DFT results

DFT-PBEsol predicts that ZrO2 in P42/nmc has an electron band mass of 0.75 m_0.
DFT (r2SCAN) predicts that Ba2Sb2O7 in C2/m (lattice parameters set to Ba2As2O7 values) has an electron band mass of 0.49 m_0.
DFT (r2SCAN) predicts that SmAgPb in P6_3mc has a spin polarization near the Fermi level of 73.26 % and a maximum spin magnetic moment on a single atom of 5.322 μB.
hybrid DFT (HSE06) predicts that Y2Pd3ZnSi4 in P-4m2 (under biaxial strain of +1% in the (001) plane) has a theoretical VBM–CBM gap of 0.00 eV.
DFT (r2SCAN) gives Al5S6 in C2/m an enthalpy of formation of -0.88 eV/atom.
DFT (LDA) gives NiNb4 in C2/m a near-Fermi-level density of states (DOS, window half-width ≈ 0.2 eV) of 0.962 states/eV per atom.
DFT (r2SCAN) gives K2InH5 in P4/mmm a C33 of 62.29 GPa, a C44 of 10.13 GPa, a polycrystalline Poisson's ratio ν (Hill average) of 0.249, a longitudinal acoustic velocity (polycrystalline average) of 3.743 km/s, an aggregate shear-wave velocity V_S of 2.163 km/s and a Debye temperature from elastic wave velocities of 275.1 K.
HSE06+D3 predicts that C14H14Cl2N2OZn in P-1 has a theoretical minimum direct band gap of 2.851 eV.
DFT (r2SCAN) gives Gd2Cu2In in P4/mbm a compression modulus of 75 GPa.
DFT-PBEsol gives RbMgAgTe2 in I-4m2 an enthalpy of formation of -0.75 eV/atom.
PET-OMAD-S (machine-learned potential) predicts that MoPt3Cu2 in P4/mmm (under biaxial strain of -1% in the (001) plane) has an E_strained − E_unstrained of 2.188 meV atom⁻¹ and a mean biaxial stress (tension positive) of -2.646 GPa.
When unstrained ScNbO4 (monoclinic wolframite-type, P2/c) is measured, the band gap is 4.8 eV (powder, UV-vis diffuse reflectance). hybrid DFT (HSE06) predicts that ScNbO4 in Cmmm (uniaxial strain ε = +1.6% along [100]) has a theoretical minimum direct band gap of 3.688 eV and an orientationally averaged effective hole mass (harmonic average) of 2.019 m_0.
r2SCAN+D3(BJ) gives C2H4Sb4 in Cc (remark: doubtful) an orientationally averaged effective hole mass (harmonic average) of 0.932 m_0.
r2SCAN+rVV10 gives PdPtSe2O6 in P-1 (uniaxial strain ε = -1% along [001]) a maximum first-shell bond length around palladium of 2.024 Å.
r2SCAN+D3(BJ) gives β-InSe in P63/mmc (at 0.5 GPa) a softest optical mode frequency at q = 0 (negative if unstable) of 19.23 1/cm.
DFT (r2SCAN) predicts that InB3N4 in Amm2 (under biaxial strain of +0.75% in the (010) plane) has a mean atomic volume of 9.9 Å³/atom.